Computed values

- C₁₁H₁₇NS₃ (#1): HSE06+D3 computed smallest direct gap 4.314 eV
- O₂S (#41), +1.6% uniaxial deformation along [100]: TASK computed smallest direct gap 4.170 eV
- CO₂ (#60), at a pressure of 2 GPa: DD-r2SCANH computed smallest direct gap 11.74 eV
- BaCa₃O₄ (#65), at a pressure of 4.5 GPa: TPSS computed smallest direct gap 2.812 eV
- Ba₂O₃Zn (#164): vdW-DF-C09 computed smallest direct gap 2.314 eV
- Ge₂O₆Sn₃Zn (#99): r2SCANh computed smallest direct gap 1.739 eV
- C6H8Cl2N2Pd (P2/c), +2% biaxial strain in the (010) plane: B3LYP computed smallest direct gap 3.450 eV
- PdO2F2 (P-1), at 1 GPa: GW (G0W0 from r2SCAN) computed smallest direct gap 2.644 eV
- CaHfLa₂O₆ (#187): HSE06 hybrid DFT computed smallest direct gap 1.818 eV, median energy of the optical transitions 9.945 eV
- GaAl2Sb3 (P3m1): GW (G0W0 from PBE) computed smallest direct gap 1.048 eV
- chalcopyrite AgAlTe₂, at a pressure of 4.5 GPa: GLLB-SC computed smallest direct gap 2.679 eV [expt.: AgAlTe2 (I-42d) at ambient pressure: band gap 2.35 eV]
- Cl₃InK (#148): r2SCAN meta-GGA computed smallest direct gap 2.837 eV
- InBAl2N4 (P3m1): HSE03 computed smallest direct gap 2.023 eV
- Ba3ZnP2O (P4/mmm), at 1.5 GPa: GW (G0W0 from r2SCAN) computed smallest direct gap 1.330 eV
- CF2OS (P21/c): HSE06+D3 computed smallest direct gap 5.026 eV
- Nb₆O₁₆Sr (#38): r2SCAN+rVV10 computed smallest direct gap 2.876 eV
- HgLiPtV (#216), cell parameters taken from LiVPtZn: HSE12+SOC computed smallest direct gap 0.772 eV
- LiMgNaSe₄Zr (#10), -1% uniaxial deformation along [100]: revPBE0 computed smallest direct gap 2.036 eV
- Ag₂HfRb₂S₄ (#21): GW (G0W0 from HSE06) computed smallest direct gap 3.909 eV
- C6H4BrNO2 (P-1), at 1.5 GPa: DFT-LDA computed smallest direct gap 3.010 eV
- Mg₃STe₃Zn (#160): HSE06 hybrid DFT computed smallest direct gap 2.293 eV, hole mass (harmonic mean over directions) 0.386 m_e, median energy of the optical transitions 5.931 eV
- CdClI (#12): rev-vdW-DF2 computed smallest direct gap 2.457 eV
- Al3Sc2In2N7 (I4/mmm): DFT-LDA computed smallest direct gap 0.641 eV
- RbZn4P3 (R-3m), on the lattice of KZn4P3: HSE06 hybrid DFT computed smallest direct gap 1.220 eV
- CaO₃Sn (#148), under biaxial strain of -4.5% in the (0001) plane, other dimensions fixed: HSE06 hybrid DFT computed smallest direct gap 5.886 eV, energy relative to the unstrained cell 73.01 meV/atom, mean in-plane stress, positive in tension -20.80 GPa
- Bi2Sb4SeTe8 (P3m1): PBE0 computed smallest direct gap 1.000 eV
- F₆Li₂Sn (#146): HSE06 hybrid DFT computed smallest direct gap 7.954 eV
- AlGa₃SeTe₃ (#8), (001) in-plane biaxial strain of -0.5%: optB88-vdW computed smallest direct gap 0.995 eV
- Sr3Hf2S7 (I4/mmm): DFT (PBEsol) computed smallest direct gap 0.814 eV
- F₃O₃Tl₃W (#146): BEEF-vdW computed smallest direct gap 3.975 eV
- AuP3O8 (C2/m): DFT-LDA computed smallest direct gap 3.012 eV
- C₆H₈Al₂O₄ (#2), +1% uniaxial deformation along [001]: B1WC computed smallest direct gap 4.488 eV